Calculated properties

Compound & Space group & Case & Theory & Remark & Result & measured \\
\hline
Bi1 Sb3 Se4 Te2 & - & bromine atom occupying a selenium lattice site (site 4 of 4) in a sheet, 1 out of 8 & PBEsol & - & lattice parameter a 4.203 angstrom; cell parameter along the b axis 7.200 angstrom; geometric thickness (center to center of the outermost atoms) 7.219 angstrom; average distance from the impurity site to the 3 nearest atoms 3.023 angstrom; relative variation of the area per atom 3.772 % & - \\
Cu1 K1 S4 Y2 & Cmcm & - & PBEsol & - & lattice parameter a 3.900 angstrom; cell parameter along the b axis 13.32 angstrom; unit-cell parameter c 13.52 angstrom; mass per unit volume 3.866 g/cm3; mean distance to the closest neighbouring atom 2.552 angstrom; mean separation ⟨d⟩ between potassium and its 6 closest neighbors 3.143 angstrom & a = 3.947, b = 13.345, c = 13.668 Å (diffraction, on the paper's own axes) \\
C3 Ti1 V2 & Immm & - & PBEsol & - & mass per unit volume 5.657 g/cm3; mean distance to the closest neighbouring atom 2.076 angstrom; lattice parameter a 2.950 angstrom; cell parameter along the b axis 4.180 angstrom; unit-cell parameter c 8.847 angstrom; mean separation ⟨d⟩ between titanium and its 6 closest neighbors 2.103 angstrom & - \\
AgCuPdSn & Pmn21 & - & PET-MAD-S 1.6 (machine-learned potential) & without LO-TO splitting & maximum zone-center phonon frequency (no LO-TO splitting) 182 cm^-1 & - \\
delafossite LaCuO2 & R-3m & - & PBEsol & - & calculated band gap 2.42 eV & - \\
Li4NCl & R-3m & (11-20) surface, 5.4 Å film & r2SCAN & - & E_vac − E_CBM 1.34 eV & - \\
Gd1 Rb1 S2 & R-3m & (11-20) facet, d_slab = 4.1 Å & PBEsol & - & IP 4.97 eV & - \\
CsPbBr3 & I4/mcm & (100) surface, 4.2 Å film & PBE & - & E_vac − E_CBM 3.97 eV & - \\
Mg4 O5 Zn1 & Immm & - & RPBE & - & calculated minimum direct energy gap 3.777 eV & - \\
indium antimonide & - & (110) facet, d_slab = 7.0 Å & PBE+D3 & - & E_vac − E_CBM 4.08 eV & electron affinity = 4.59 eV (single crystal, (110) face, photoelectric threshold minus gap) \\
Ga1 In1 N2 & Pmn21 & (100) facet, d_slab = 8.5 Å & PBE & - & mean distance to the closest neighbouring atom 1.977 angstrom; film thickness t from the outermost nuclear positions 7.126 angstrom; shortest interatomic distance 1.856 angstrom & - \\
α-NaHg & - & cadmium atom occupying a sodium lattice site (14-fold site), 25% Cd-doped & LDA & doubtful: it relaxed to a cell whose proportions differ from the given one's by over 8% & near-Fermi-level density of states (DOS, window half-width ≈ 0.4 eV) 0.320 states/eV per atom & - \\